Computed values

HSE predicts that Cu3V (P4/mmm) has an average volume per atom of 12.2 Å3/atom.
GGA-PBEsol predicts that antifluorite Li2Te (Fm-3m) has an average volume per atom of 22.3 Å3/atom. In experiments on Li2Te (Fm-3m), the volume is 22.93 Å³/atom (diffraction).